compound & symmetry & system & method & result & measured \\
\hline
Sr3MnN3 & #176 & - & r²SCAN & cell volume per atom 19.0 Å³ per atom & - \\
CdI2-type SiS2 & - & temperature: 600, carriers: holes, doping: 19 & AMSET, without screening, in r²SCAN with spin-orbit coupling & AMSET-predicted Seebeck coefficient α at nh = 10¹⁹ cm⁻³ and T = 600 K 563 μV/K & - \\
Zn2SnGeN4 & #7 & - & HSE & calculated direct band gap 2.18 eV; calculated band gap in the presence of spin-orbit coupling 2.18 eV & - \\
Y2ScTe4 & #12 & - & r²SCAN, with independent particles & extinction coefficient k of the film at 193 nm 1.88; real part of the film's complex refractive index at 193 nm 1.91; absorber thickness for OD = 3 at λ = 193 nm 56 nm & - \\
chalcopyrite ZnSiAs2 & - & temperature: 300, mass of: Zn, mass: 9.0 & Boltzmann equation in r²SCAN, with Zn's mass set to 9 & wave-like tunneling fraction of the lattice thermal conductivity at 300 K from the Boltzmann transport equation in r2SCAN with the mass of one element altered 0.49 %; four-phonon scattering fraction for heat-carrying modes at 300 K from the Boltzmann transport equation with r2SCAN and an altered atomic mass for one element 17.0 %; mean free path above which phonons carry half of the heat at 300 K (Boltzmann transport equation, r²SCAN, altered mass for one element) 351.6 nm; BTE-calculated LTC along the a axis at 300 K using r2SCAN with one element assigned a different mass 64.66 W/m-K; b-direction κph at 300 K from the Peierls–Boltzmann equation at the r²SCAN level, with one element assigned a different atomic mass 64.66 W/m-K; r²SCAN Boltzmann transport lattice thermal conductivity κ_lat along c at 300 K with an artificial mass for one element 69.47 W/m-K & - \\
Ba2CuGeSi2 & Fmmm & - & r²SCAN & theoretical density 5.02 g/cm^3; decomposition energy (negative if stable) 1 meV/atom; E_coh 4.06 eV atom⁻¹; N(EF) 0.16 per eV per atom & - \\
Sr3Au11 & #71 & (011) face & r²SCAN & electron work function 4.25 eV & - \\
MgAl2O4 spinel & #227 & - & r²SCAN & lattice thermal conductivity κa at 300 K from r2SCAN BTE calculations 35.84 W/m-K; phonon thermal conductivity along b at 300 K from r²SCAN Boltzmann transport calculations 35.84 W/m-K; r2SCAN BTE lattice thermal conductivity along c at 300 K 35.84 W/m-K; Λ50 at 300 K (phonon BTE, r2SCAN) 87.3 nm; direction-averaged phonon thermal conductivity of the isotopically pure crystal at 300 K from the Boltzmann transport equation with r2SCAN 36.28 W/m-K; 4ph scattering rate Γ_4ph normalised by the total rate for heat-carrying modes at 300 K (BTE with r2SCAN force constants) 3.0 % & thermal conductivity 15.1 W/(m K) (spinel, ceramic), thermal conductivity 15 W/(m K) (ceramic) \\
AgCdSb & F-43m & - & r²SCAN+rVV10 & E_f 0.01 eV atom⁻¹ & - \\
Zn2TeS & R3m & temperature: 300, grain: 20, mass of: S, mass: 79.0 & Boltzmann equation in r²SCAN+rVV10, with S's mass set to 79 & orientation-averaged phonon thermal conductivity at 300 K from the Boltzmann transport equation using r²SCAN and a modified mass for one element 9.71 W/m-K; largest principal value of the r2SCAN BTE lattice thermal conductivity tensor at 300 K with the mass of one element artificially altered 9.91 W/m-K; smallest principal component of the lattice thermal conductivity tensor at 300 K from the Boltzmann transport equation with r²SCAN and a modified mass for one element 9.33 W/m-K; ratio of κph along the most conductive direction to that along the least conductive at 300 K with one element assigned a different mass (Boltzmann transport, r²SCAN meta-GGA) 1.06; mean phonon thermal conductivity of the isotopically pure crystal at 300 K from the Boltzmann transport equation in r2SCAN, with the mass of one element altered 10.08 W/m-K; mean phonon Γ/ω at 300 K (r2SCAN BTE, atomic mass of one species altered) 1.37 % & - \\
Ca2LaTaO6 & #7 & - & HSE & calculated electronic band gap 5.79 eV & - \\
BeZnGe2Sb4 & #121 & - & Boltzmann equation in the hybrid HSE06 & HSE06 BTE fraction of phonon thermal conductivity arising from intermode tunneling at 300 K 0.00 %; average fractional linewidth Γ/ω at T = 300 K from the HSE06 phonon BTE 0.50 % & - \\
Na3FeO3 & P21/c & - & r²SCAN & shear modulus 33 GPa; E 85 GPa & - \\
Sr3TiO5 & I4/mcm & - & r²SCAN with independent particles and HSE06's gap & Abbe's number 37.5 & - \\
Hf3ZnN & #221 & - & r²SCAN+rVV10 & theoretical density 12.35 g/cm^3; decomposition energy (negative if stable) 187 meV/atom; E_coh 6.14 eV atom⁻¹; N(EF) 0.45 per eV per atom & - \\
Sc2Co2Al & Immm & (013) surface & r²SCAN & specific surface energy 1.63 J/m^2 & - \\
Au3AsTe4 & Pmn21 & (010) surface & r²SCAN+rVV10 & specific surface energy 0.18 J/m^2 & - \\
B-Gd2O3 & - & (20-1) face & r²SCAN & VBM depth below vacuum 6.02 eV & - \\
Hf2Zr2C3O & #12 & - & r²SCAN & shear modulus 171 GPa; E 412 GPa & - \\
Nb5Si3 & #140 & - & r²SCAN & r2SCAN resistivity of a square wire of width 8 nm at 300 K, including any spin-orbit correction 42.9 uOhm cm; τ_Drude (300 K, r2SCAN, SOC-corrected where applicable) 13.8 fs; r2SCAN Ziman electron-phonon resistivity at 77 K, SOC-corrected where applicable 2.73 uOhm cm; Drude plasma frequency from r2SCAN, SOC-corrected where applicable 3.73 eV; temperature coefficient of the phonon-limited resistivity at 300 K 0.388 % per K; resistivity anisotropy ρ_max/ρ_min (r2SCAN, with any spin-orbit correction) 1.09 & - \\
argyrodite-type Ag8SiS6 & #33 & - & Slack's formula on r²SCAN's elastic constants & κ_lat at 300 K from Slack's equation 0.1 W/m-K & thermal conductivity 0.28 W/(m K) (polycrystal, 303 K, laser flash with calculated heat capacity) \\
Pd2InAl & #123 & - & r²SCAN & theoretical density 9.30 g/cm^3; decomposition energy (negative if stable) 14 meV/atom; E_coh 4.28 eV atom⁻¹; N(EF) 0.31 per eV per atom & - \\
KBaBAs2O8 & Cc & wavelength: 1064 & crystal optics for second-harmonic generation (r²SCAN's bands, shifted to HSE06's gap) & optical birefringence at 1064 nm 0.009 & - \\
Ta2MoSeS5 & #8 & - & optB86b-vdW & theoretical density 6.71 g/cm^3; decomposition energy (negative if stable) 18 meV/atom; N(EF) 0.60 per eV per atom & - \\
Hf5Al2C3 & #166 & - & r²SCAN+rVV10 & E_f -0.87 eV atom⁻¹ & - \\
wurtzite-stannite Cu2MnSiS4 & - & - & r²SCAN & theoretical density 3.82 g/cm^3; decomposition energy (negative if stable) -9 meV/atom; E_coh 4.15 eV atom⁻¹ & density 3.8 g/cm³ (orthorhombic) \\
cubic CdTe & - & - & r²SCAN with independent particles and G0W0's gap, where absorption reaches 1 per μm & absorption onset (α = 1 μm⁻¹) 1.81 eV & - \\
Ni24Pt5 & #217 & - & r²SCAN & maximum on-site magnetic moment 0.83 Bohr magnetons; saturation magnetisation μ_0M_s 0.68 T; absolute DOS spin polarization at EF 75 %; min(E_non-FM) − EFM 40 meV per magnetic atom & - \\
BaSnSb2 & #140 & - & Meep, on r²SCAN+rVV10 & wire-grid PER at 193 nm 12.2 dB; transmission of the wire grid at 193 nm 28 % & - \\
garnet-type Na3Ga3Te2O12 & - & - & r²SCANh & net magnetization 0.00 μ_B/atom & - \\
Ca3Zn3Ga2 & #63 & - & r²SCAN & net magnetization 0.00 μ_B/atom & - \\
Zr2Ga & #140 & - & r²SCAN & cell volume per atom 20.4 Å³ per atom & volume 20.39 Å³/atom (diffraction) \\